DFT results

With PET-MAD-S 1.6 (machine-learned potential), we obtain for matlockite-type CaFCl a volume of 17.2 Å³/atom. As measured, it has a volume of 17.23 Å³/atom (diffraction).

With PET-OMat-S (machine-learned potential), we obtain for trigonal CoWTa in P3m1 (remark: without LO-TO splitting) a highest zone-center phonon of 213 cm-1.

Calculations on tetragonal Au2InN in P4/mmm with RPBE (remark: doubtful) yield an elastic constant C44 of 2.69 GPa and a Poisson's ratio (Hill average) of 0.418.

Calculations on a two-dimensional crystal of SnSe (tin monoselenide) with r²SCAN (remark: without LO-TO splitting) yield a highest zone-center phonon of 205 cm-1.

Calculations on monoclinic BiSbTe3 in Cm with r2SCAN+rVV10 (remark: doubtful: it includes the strain energy of another functional's geometry) yield a formation energy of -0.19 eV/atom.

Calculations on B20 PtAl in P213 with r²SCAN yield a volume of 14.5 Å³/atom.

With GGA-PBE, we obtain for cubic strontium nickel tungstate in Fm-3m (at 2 gigapascals) a lattice constant a of 7.921 Å, a density of 6.866 g/cm³, a mean distance to the nearest neighbour of 2.113 Å and a mean distance from the Ni site to its 6 nearest neighbours of 2.032 Å. As measured, Sr2NiWO6 (tetragonal double perovskite, I4/m) has a density of 6.97 g/cm³ (powder, nanostructure, 292 K, X-ray density, nanocrystalline, 49 nm crystallites, XRD Rietveld refinement).

Calculations on monoclinic HfY2GeO7 in Cm with PET-MAD-S 1.6 (machine-learned potential) yield a volume of 12.4 Å³/atom.